Computed values

compound & space group & system & method & remark & result & experimental value \\
\hline
CaYAgS3 & C2/m & - & HSE06 & - & calculated minimum vertical band gap 1.650 eV & - \\
2H delafossite copper aluminum dioxide & - & biaxial ε_∥ = +1.6%, (10-10) plane & HSEsol & without LO-TO splitting & highest optical phonon frequency at Γ 864 1/cm & unstrained CuAlO2 (rhombohedral delafossite, R-3m): highest zone-centre phonon = 767.2 cm⁻¹ (Raman spectroscopy) \\
tetragonal CsKMg4P4Rb2 & No. 107 & biaxial ε_∥ = +1%, (100) plane & MACE-MPA-0+D3(BJ) (machine-learned potential) & - & strain energy E_s 1.150 meV per atom; mean in-plane stress σ_∥ (positive = tensile) 0.703 GPa & - \\
tetragonal LaScTe & No. 129 & - & r2SCAN & - & formation energy from the elements -1.1 eV/atom & - \\